DFT results

At the GGA-PBE level, Ti4CN3 (space group R-3m, rhombohedral) (-3% biaxial strain parallel to (0001)) shows a perpendicular strain ε_⊥ along the (0001) normal of 1.862 %. Experiment gives unstrained PbFCl (P4/nmm) a volume of 20.32 Å³/atom (diffraction). At the SCAN level, PbFCl (space group P63/mmc) (+0.5% uniaxial strain along [0001]) shows a volume of 21 A^3/atom. According to rigid-ion Morse (force field), Sr2ZrTiO6 (space group Amm2) (at 2 GPa) (remark: doubtful) has a volume of 13 A^3/atom. According to r²SCAN, TaNb2VC2 (space group Cm, monoclinic) (uniaxial [100] strain of +2.4%) has a cell parameter a of 11.30 Å, a b lattice parameter of 3.059 Å, a unit-cell parameter c of 5.326 Å, a density of 9.130 g/cm³, an average nearest-neighbor distance of 2.126 Å and a shortest Ta–neighbor distance in the first coordination shell of 2.156 Å. Experiment gives TlBiS2 (R-3m) a band gap of 0.4 eV. At the HSE level, TlBiS2 (space group P63/mmc, hexagonal) shows a calculated smallest direct gap of 0.878 eV. According to PET-OMat-S (machine-learned potential), WNbMo2 (space group C2/m) has a shear modulus (VRH average) of 96.76 GPa, a Hill Young's modulus E_H of 256.3 GPa, a Poisson's ratio (Hill) of 0.324, a longitudinal wave speed c_L in a polycrystal of 5.607 km s⁻¹, a transverse elastic wave velocity in the polycrystal of 2.859 km s⁻¹ and a Debye temperature from elastic constants of 375.1 K. Measurements on unstrained LaFe4P12 (Im-3) find a density of 5.08 g/cm³ (X-ray density, X-ray diffraction). At the GGA-PBEsol level, LaFe4P12 (space group Im-3) (-0.5% biaxial strain in the (001) plane) shows a density of 5.292 g/cm³, an average nearest-neighbor distance of 2.260 Å, a shortest Fe–neighbor distance in the first coordination shell of 2.214 Å, a distance from Fe to its farthest first-shell neighbor of 2.222 Å and a perpendicular strain ε_⊥ along the (001) normal of 0.233 %. According to MACE-MPA-0 (machine-learned potential), SrPbRu2O6 (space group I-42m) (+1% biaxial strain in the (110) plane) has a total energy per atom referenced to zero strain of 1.706 meV per atom and an average in-plane stress (tensile positive) of 2.136 GPa. According to PET-OMat-S (machine-learned potential), PdNi3Ge2Si2 (space group Pm, monoclinic) has a shear modulus (VRH average) of 54.84 GPa and a Hill Young's modulus E_H of 145.7 GPa. According to r²SCAN, Na2PdC2 (space group P-3m1, trigonal) (at p = 5 GPa) has a CBM effective mass of 0.21 m₀. According to PET-OMat-S (machine-learned potential), In2NP (space group P3m1) has a volume of 21 A^3/atom. At the GGA-PBEsol level, RuCoSi2 (space group P4/mmm, tetragonal) shows a DOS near E_F (about ±0.2 eV) of 0.461 states/eV per atom.